Computed values

Sr2Ru4Si3Ge (Amm2) (at p = 7.5 GPa) was studied in r²SCAN, where its volume equals 17.2 Å³/atom.

Within HSE12, In2Al2PAs3 (P-4m2) (biaxially strained by +2% in the (110) plane, cell otherwise fixed) (remark: without LO-TO splitting) is found to have a top optical phonon of 370 cm-1.

Within r²SCAN, Mg2CdHgZnTe5 (Cm) is found to have a mean electron mass of 0.14 m_e.

Within HSE, Ba3Au2Zn2As4 (P-3m1) (-1.5% [1-100] uniaxial strain) is found to have a volume of 26.0 Å³/atom.

Within r²SCAN, LaYSe3 (Pnma) is found to have a density of 5.403 g/cm³, a mean distance to the nearest neighbour of 2.852 Å, a lattice constant a of 7.763 Å, a lattice constant b of 10.46 Å, a lattice constant c of 7.035 Å and a mean distance from the Y site to its 6 nearest neighbours of 2.826 Å.

Within GGA-PBEsol, Ta8Si3C (P-3m1) is found to have a density of states within about 0.4 eV of the Fermi level of 0.505 states/eV per atom, a highest zone-centre vibration of the computed cell of 524.3 cm⁻¹ and an energy of mixing from Ta2C and Ta2Si in the P-3m1 structure of 148.9 meV/atom.

Mg3ZnO4 (Pmmm) was studied in GGA-PBEsol (remark: without LO-TO splitting), where its top optical phonon equals 565 cm-1.

Within PET-OMat-S (machine-learned potential), LiHgSBr (P3m1) is found to have a lowest optical phonon at the zone centre (negative if imaginary) of 37.06 cm⁻¹.

When unstrained Mg3BN3 (P63/mmc) is measured, the volume is 12.46 Å³/atom (diffraction). Within PET-OMAD-S (machine-learned potential), Mg3BN3 (P4/mmm) (-1% [001] uniaxial strain) is found to have a volume of 10.6 Å³/atom.

Ca4OS3 (Pmn21) (+1.2% shear deformation between [100] and [010]) was studied in BLYP, where its energy relative to the unstrained cell equals 0.053 meV/atom and its shear stress equals 0.054 GPa.

Pb4Cd2SnTe7 (R3m) was studied in MACE-MPA-0 (machine-learned potential), where its energy of formation equals -0.38 eV/atom.

Within GGA-PBEsol, Ba4H4At3Br (I4mm) is found to have a volume of 28.1 Å³/atom.

Within EAM (force field), MgAg2Cu (I4/mmm) (+2.4% biaxial strain in the (110) plane) is found to have a lowest optical phonon at the zone centre (negative if imaginary) of 96.52 cm⁻¹.

Within r²SCAN, Ti3C2 (R-3m) is found to have a density of states within about 0.2 eV of the Fermi level of 0.523 states/eV per atom, a Drude plasma energy (mean over directions) of 3.260 eV, a Drude plasma energy (in the basal plane) of 3.472 eV, a Drude plasma energy (along c) of 2.788 eV, a resistivity times mean free path, ρλ (mean over directions) of 16.40 10⁻¹⁶ Ω m² and a resistivity times mean free path, ρλ (in the basal plane) of 14.49 10⁻¹⁶ Ω m².

CuTl3As2Se2 (P-4m2) was studied in HSE, where its computed band gap equals 0.00 eV.

SrCaZnAs2 (Cmc21) (biaxial ε∥ = +1.6%, (100) plane) was studied in HSE, where its lowest optical phonon at the zone centre (negative if imaginary) equals 77.56 cm⁻¹.

As measured, unstrained Sr2CuO3 (Immm) has a volume of 14.54 Å³/atom (diffraction). Within PET-OMAD-S (machine-learned potential), Sr2CuO3 (Immm) (biaxial ε∥ = +2%, (010) plane) is found to have a volume of 14.6 Å³/atom.

As measured, Ag3Sb (Pmmn) has a volume of 19.03 Å³/atom (diffraction). Ag3Sb (Pmmn) was studied in GGA-PBEsol, where its volume equals 18.6 Å³/atom.

Within r²SCAN, GeSi8C (R3m) (at p = 4 GPa) is found to have a density of states within about 0.2 eV of the Fermi level of 0.045 states/eV per atom.

HfPdZn2 (P4/mmm) was studied in r²SCAN, where its resistivity times mean free path, ρλ (along c) equals 20.51 10⁻¹⁶ Ω m².

Within r²SCAN, Li2PbGeTe3Se (Cm) is found to have an energy of formation of -0.64 eV/atom.

In the lab, MgMoN2 (P63/mmc) shows a = 2.924 Å (powder XRD). layered hexagonal MgMoN2 was studied in r²SCAN, where its lattice constant a equals 2.909 Å, its lattice constant c equals 10.53 Å, its density equals 6.382 g/cm³, its mean distance to the nearest neighbour equals 2.126 Å, its shortest distance from Mg to its first shell of neighbours equals 2.150 Å and its longest distance from Mg to its first shell of neighbours equals 2.150 Å.

When unstrained CdSnO3 (perovskite type, Pnma) is measured, the density is 7.615 g/cm³ (X-ray cell volume). Within r²SCAN, CdSnO3 (P21/m) (-2.25% uniaxial strain along [010]) is found to have a lattice constant a of 5.864 Å, a lattice constant b of 3.179 Å, a lattice constant c of 8.389 Å, a density of 6.257 g/cm³, a mean distance to the nearest neighbour of 2.058 Å and a shortest distance from O to its first shell of neighbours of 2.007 Å.

Ti3NbC2N2 (P4mm) was studied in GGA-PBEsol, where its energy of formation equals -1.34 eV/atom.